- TlHgCl3 (space group Pnma, orthorhombic): HSE atomic volume 31.6 Å³/atom
- trigonal tellurium (space group P3_121, trigonal): r2SCAN+rVV10 atomic volume 34.2 Å³/atom [experiment: volume = 33.99 Å³/atom (diffraction)]
- rock-salt NaCl (space group Fm-3m): MS2 atomic volume 21.8 Å³/atom [experiment: volume = 22.43 Å³/atom (diffraction)]
- wurtzite-stannite Cu2MgSiS4: r2SCAN0 atomic volume 18.8 Å³/atom [experiment: volume = 18.83 Å³/atom (293 K, diffraction)]
- marcasite-type osmium diphosphide: rVV10 atomic volume 15.4 Å³/atom [experiment: volume = 14.64 Å³/atom (diffraction)]
- CsInCl3 (space group I4/m, tetragonal): r²SCAN atomic volume 32.4 Å³/atom
- cubic Laves phase HfCo2: vdW-DF2 atomic volume 14.4 Å³/atom [experiment: volume = 13.68 Å³/atom (diffraction)]
- calcium acetylide (space group I4/mmm, tetragonal): optB88-vdW atomic volume 15.7 Å³/atom [experiment: CaC2 (P-1): volume = 16.32 Å³/atom (diffraction)]
- Ti2Ga (space group P6_3/mmc, hexagonal): B3LYP atomic volume 16.6 Å³/atom [experiment: volume = 16.15 Å³/atom (diffraction)]
- B2 YAu (space group Pm-3m): LDA atomic volume 21.7 Å³/atom [experiment: volume = 22.54 Å³/atom (diffraction)]
- cubic CsSnCl3 (space group Pm-3m): HSE atomic volume 35.2 Å³/atom [experiment: volume = 33.35 Å³/atom (diffraction)]
- strontium lithium aluminum nitride (space group P-1, triclinic): PBE+D3 atomic volume 11.4 Å³/atom